First-principles data

At the SCAN+rVV10 level, Pd3Ge in Fm-3m shows a computed band gap Eg of 0.00 eV. At the GGA-PBEsol level, CuCo5 in Cmmm, #65 (+2.25% (100) biaxial strain) shows a computed band gap Eg of 0.00 eV. At the WC level, Nb3Ir in Pm-3n (+1% uniaxial strain along [111]) shows a computed band gap Eg of 0.00 eV. In the lab, unstrained Nb3Ir (A15, Pm-3n) shows a band gap of 0 eV (a metal, no gap). At the GW (G0W0@HSE06) level, C3H5N9 in P-1, #2 (-3% (001) biaxial strain) shows a computed band gap Eg of 6.73 eV. At the r²SCAN level, barium dititanate (BaTi2O5) in Pnma, #62 (under uniaxial strain of +0.8% in the [010] direction) shows a computed band gap Eg of 3.23 eV. As measured, unstrained BaTi2O5 (C2) has a band gap of 3.4 eV (single crystal, optical absorption edge). At the HSE level, Sn2ZrS3Te3 in P3m1, #156 shows a computed band gap Eg of 0.00 eV. At the HSEsol level, gold (Au) (under uniaxial strain of +1.2% in the [110] direction) shows a computed band gap Eg of 0.00 eV. In experiments on unstrained Au (Fm-3m), the band gap is 0 eV (a metal, no gap). According to DD-PBE0, Cs2Li4UO6 in P-3m1, #164 has a computed band gap Eg of 5.26 eV. According to MVS, L12 TiCo3 in Pm-3m (-3% biaxial strain in the (110) plane) (remark: doubtful) has a computed band gap Eg of 0.00 eV. According to vdW-DF2, Rb2SrZn2S4 in C2/m, #12 has a computed band gap Eg of 1.77 eV. According to N12, KMoOsO6 in P-31c, #163 has a computed band gap Eg of 0.00 eV. According to HSE12s, Sr2Ca4SeTe5 in C2/m, #12 (+2% strain along [010], no Poisson relaxation) has a computed band gap Eg of 2.36 eV. At the HSE level, NbNi5 in F-43m, #216 (at a pressure of 6 GPa) shows a computed band gap Eg of 0.00 eV. According to optPBE-vdW, Rh3Li2 in R-3m has a computed band gap Eg of 0.00 eV. According to DD-PBE0, Na5CuO2Te in P4/mmm, #123 has a computed band gap Eg of 3.33 eV. At the GGA-PBEsol level, YCu2GeP in I4mm, #107 shows a computed band gap Eg of 0.00 eV. At the HSE level, B2 Mo0.5W0.5 shows a computed band gap Eg of 0.00 eV. According to sX-LDA, Lu2NBi in P4/nmm, #129 has a computed band gap Eg of 0.00 eV. According to r²SCAN, MgMnGe in P4/nmm has a computed band gap Eg of 0.00 eV. At the HSE level, CsAuHgO2 in Cmme, #67 shows a computed band gap Eg of 1.99 eV. At the HSE06+D3(BJ) level, cyclododecasulfur (sulfur) (+1.6% (010) biaxial strain) shows a computed band gap Eg of 3.23 eV. When unstrained S (Fddd) is measured, the band gap is 2.5 eV. According to HSE, B5AlN4P2 in R3 has a computed band gap Eg of 3.38 eV. At the LAK level, NiAgCuAl in Pmmm (+3% biaxial strain in the (001) plane) shows a computed band gap Eg of 0.00 eV. According to HSE, CaIrInSn in Cmc21, #36 (at a pressure of 2 GPa) has a computed band gap Eg of 0.00 eV. At the MS-PBEl level, Rb2AgBr7 in I4/mmm, #139 shows a computed band gap Eg of 0.98 eV. At the HSE level, BaPt3Cu2 in P6/mmm shows a computed band gap Eg of 0.00 eV. At the r²SCAN level, PtCuZn4 in C2/m shows a computed band gap Eg of 0.00 eV. At the HSE level, NaLiTa2S4 in P-3m1 shows a computed band gap Eg of 1.05 eV. According to HSE, Ag3PS4 in Pmn21 (-1.2% uniaxial strain along [010]) has a computed band gap Eg of 2.22 eV. Experiment gives unstrained Ag3PS4 (Pmn21) a band gap of 2.43 eV (powder, diffuse reflectance). At the r²SCAN level, Ba2SrTi3O9 in Amm2 (-4.5% biaxial strain in the (010) plane) shows a computed band gap Eg of 2.37 eV. At the HSE level, ordered Ba0.5Ca1.5Au3Cu in R3m, #160 shows a computed band gap Eg of 0.00 eV. At the vdW-DF3-opt1 level, copper germanium sulfide (Cu2GeS3) in Imm2, #44 (+1% (001) biaxial strain) shows a computed band gap Eg of 0.00 eV. In experiments on unstrained Cu2GeS3 (Cc), the band gap is 1.65 eV (powder, 295 K, quantum-efficiency edge).